* MgCdCl4 in C2/m, sheet, 2 layers: HSE06 calculated band gap 5.5 eV
* AsPTe3 in C2/m, 2D sheet, layer number N = 1: HSE06@PBE ionization energy 4.7 eV
* InGa3As4 in R3m, neutral As antisite on the In site, cell size N_atoms = 32: PBEsol (remark: doubtful) net spin moment of the cell 0.187 μB, largest spin moment on one atom 0.028 μB
* La4Ti3O12 in R-3, Zr substituting for La (6-fold site), 1 in 8: HSE06+D3(BJ) calculated widest gap near the Fermi level 3.180 eV, net spin moment of the cell 1 μB, largest spin moment on one atom 0.520 μB; vs experiment: undoped La4Ti3O12 (R-3): band gap 3.9 eV (powder, diffuse reflectance)
* Ge3As4 in P-43m: PET-OMAD-S (machine-learned potential) volume 23 Å³/atom
* C49-titanium disilicide: SevenNet-0 (machine-learned potential) volume 14 Å³/atom; vs experiment: TiSi2 (Fddd): volume 14.14 Å³/atom (diffraction)
* BaAgNiP2 in I-4m2: MACE-MPA-0 (machine-learned potential) (remark: doubtful: it relaxed to a cell whose proportions differ from the given one's by over 8%; without LO-TO splitting) top optical phonon 294 cm-1
* TlAs in F-43m: r2SCAN (remark: doubtful) density of states within about 0.2 eV of the Fermi level 0.050 states/eV per atom
* zinc tin nitride in P3m1: PBEsol lattice constant a 3.375 Å, lattice constant c 5.452 Å, density 6.550 g/cm³, mean distance to the nearest neighbour 2.035 Å, shortest distance between two atoms 2.017 Å
* In5NP2As2 in Cm, neutral In antisite on the As site (site 2 of 2), 30-atom cell, chemical potentials of the pure elements: PBE (remark: doubtful: it includes the strain energy of another functional's geometry) defect formation energy 2.0 eV
* Sc3AlIn2N6 in Cm: optB86b-vdW (remark: doubtful: it includes the strain energy of another functional's geometry) energy of mixing from ScInN2 and ScAlN2 in the Cm structure 38.69 meV/atom
* yttrium orthoaluminate(11-20) slab in R-3c, 10.5 Å thick film: PBEsol ionization energy 6.6 eV
* PdAg3 in I4/mmm, (100) surface, 10.3 Å film: PBEsol (remark: doubtful: it includes the strain energy of another functional's geometry) surface energy 1.3 J/m2
* MoNiSi4 in C2/m: PBEsol density of states within about 0.4 eV of the Fermi level 0.322 states/eV per atom, highest zone-centre vibration of the computed cell 432.8 cm⁻¹
* MgCu2-type ZrV2, substitutional Cr on the vanadium site, 1 out of 16: RPBE density of states within about 0.4 eV of the Fermi level 1.718 states/eV per atom
* hafnium(IV) nitride in Fd-3m, neutral H interstitial, cell size N_atoms = 28: r²SCAN+rVV10 calculated widest gap near the Fermi level 1.238 eV, calculated gap between filled and empty levels 0.000 eV; vs experiment: undoped Hf3N4 (cubic (c-Hf3N4), I-43d): band gap 1.8 eV
* MnPtSb in F-43m, substitutional Sn on the Sb site, 1 out of 8: PBE lattice constant a 6.220 Å, mean distance from the doped site to its 4 nearest neighbours 2.712 Å, change in volume per atom -0.347 %
* NaLiS2(010) slab in C2/m, 6.9 Å thick film: PBE electron affinity 3.6 eV
* Ta2WSi6(001) slab in C222, 13.1 Å thick film: PBEsol (remark: doubtful: it includes the strain energy of another functional's geometry) surface energy 2.6 J/m2
* SnSi3Ge4 in I212121, neutral Si vacancy defect (site 1 of 3), cell size N_atoms = 32: PBEsol mean outward shift of the defect site's first shell of neighbours -0.284 Å, largest shift of a host atom 0.396 Å
* hafnium ditelluride in P-3m1, 2D sheet, layer number N = 1: RPBE density of states within about 0.2 eV of the Fermi level 0.283 states/eV per atom
* Cd4Se3Te in Pmm2: r2SCAN calculated band gap 0.8 eV
* zirconium nitride(10-10) slab in P63/mmc, 5.5 Å thick film: LDA (remark: doubtful: it includes the strain energy of another functional's geometry) surface energy 2.5 J/m2
* magnesium oxide(001) slab, 6.2 Å thick film: PBE (remark: doubtful: it includes the strain energy of another functional's geometry) surface energy 0.8 J/m2; vs experiment: surface energy 1.15 J/m² ((001) face, extrapolated to 0 K)
* TaNbO5 in Amm2: r2SCAN energy of formation -3.0 eV/atom
* gold: PBE volume 18 Å³/atom; vs experiment: volume 16.88 Å³/atom (293 K, diffraction)
* Ba3SrS4 in Pm-3m, neutral Sr vacancy defect, cell size N_atoms = 32: PBE mean outward shift of the defect site's first shell of neighbours 0.266 Å, largest shift of a host atom 0.266 Å
* tantalum iridium telluride in Pmn21, 2D sheet, 2 layers thick: PBE+D3(BJ) work function 4.3 eV
* SrLaGaO4 in Imm2, under -1.5% of biaxial strain in the (100) plane: HSE06@PBE calculated widest gap near the Fermi level 5.230 eV, calculated gap between filled and empty levels 5.230 eV
* HgZnSeTe(11-20) slab in P3m1, 12.9 Å thick film: PBEsol surface energy 0.2 J/m2
* CoNiC2O6 in R-3, substitutional Cu on the Ni site, 1 out of 4: PBE (remark: doubtful: the moment doesn't fit the electron count, so bands are partly filled on this k-mesh) net spin moment of the cell 6.17 μB, largest spin moment on one atom 2.602 μB
* As3P in R-3m: PET-OMAD-S (machine-learned potential) volume 20 Å³/atom